Simulation summary

When a neutral scandium-on-yttrium antisite (Sc_{Y}) in YScInN3 [I4mm] (30-atom cell, from the pure elements) is calculated with PET-OMat-S (machine-learned potential), the E_f is -0.3 eV.

When Li2SeO4 [Cmcm] is calculated with DFT (PBEsol), the lattice parameter a is 5.716 angstrom, the b is 8.551 angstrom, the length of lattice vector c is 6.220 angstrom, the ρ_calc is 3.427 g/cm^3, the mean nearest-neighbor separation is 1.760 angstrom and the average nearest-neighbor distance around Se (CN = 4) is 1.667 angstrom.

We ran DFT (PBE) on ordered Hf0.75Zr0.25O2 [Amm2] and found that its lattice parameter a is 3.601 angstrom, its b is 7.199 angstrom and its length of lattice vector c is 10.52 angstrom.

We ran DFT (r2SCAN) on a free-standing 2D crystal of Ga4Te2SeS (remark: doubtful) and found that its ionization potential (IP) is 5.1 eV.

We ran DFT (PBEsol) on Zr2GeSi3N8 [R3m] (remark: doubtful) and found that its m_h* (harmonic average over directions) is 0.600 mₑ.

When a neutral copper interstitial (Cu_{i}) in trigonal Te [P3_221] (27-atom cell, from the pure elements) is calculated with PBE+D3(BJ) (remark: doubtful), the E_f is 0.9 eV.

In experiments on CuGaSe2 (I-42d), the volume is 21.76 Å³/atom (293 K, diffraction). We ran SevenNet-l3i5 (machine-learned potential) on chalcopyrite CuGaSe2 [I-42d] and found that its average volume per atom is 23 Å^3/atom.

We ran PBEsol+D3(BJ) on Al2GaB3N3P3 [P-62m] and found that its E_f is -0.3 eV/atom.